Computed values

cubic ordered GaSb0.25P0.75 (P-43m) by PBE → volume 22.9 Å³/atom
orthorhombic Mo2W (Fmmm), (001) face, 6.7 Å film by PBE → work function 4.28 eV
B1 SnC, Li dopant on a Sn site, 1 in 16 by PBE → lattice constant a 4.772 Å, mean distance from the doped site to its 6 nearest neighbours 2.510 Å, change in volume per atom -1.102 %
BiSbSeTe2 (P2/m), sheet, 1 layer by PBEsol+D3(BJ) → ionization energy 5.18 eV
2H-WS2 by rev-vdW-DF2 → volume 18.0 Å³/atom; vs measured: volume 17.68 Å³/atom (diffraction)
K2NaSb (P63mc) by MS2 → energy of formation -0.38 eV/atom
trigonal NiHf6Sb2 (P31m), In dopant on a Sb site, 1 in 6 by PBE → lattice constant a 7.747 Å, lattice constant c 3.608 Å, mean distance from the doped site to its 9 nearest neighbours 3.001 Å, change in volume per atom 0.224 %
diaspore (HAlO2) (Pnma), (010) face, 5.7 Å film by PBE → electron affinity 2.76 eV
tetragonal BiAsF10 (P4/m) by LDA (remark: doubtful: it includes the strain energy of another functional's geometry) → energy of formation -2.01 eV/atom
β-V2O5 (P21/m), sheet, 2 layers by r2SCAN → ionization energy 9.16 eV
Hf2TiSiO8 (I-4m2) by LDA → static permittivity 15.5
Ag2Au3, thin (001)-oriented layer, about 7 Å thick ({110} on the underlying cubic axes), with Cd for the outermost Ag by PBEsol → mean distance to the nearest neighbour 2.854 Å, height between the outermost atoms 5.948 Å, distance from a replaced site to the nearest atom of the rest of the film 2.874 Å
monoclinic ScMg4RbAs4 (P2/m), neutral Sc antisite on the Mg site (7-fold site), 30-atom cell, from the pure elements by PBE (remark: doubtful: it includes the strain energy of another functional's geometry) → defect formation energy -0.44 eV
tetragonal AlCo2Nb (P4/mmm), (110) face, 5.9 Å film by r2SCAN → surface energy 2.47 J/m2
orthorhombic Al12CoRu (Amm2), neutral missing Al atom (next to 9 Al and 2 Ru), 28-atom cell, from the pure elements by PET-MAD-S 1.6 (machine-learned potential) → defect formation energy 1.31 eV
Pb2Si3C5 (C2), (100) surface, 7.5 Å film by HSE06@PBE → computed band gap 0.62 eV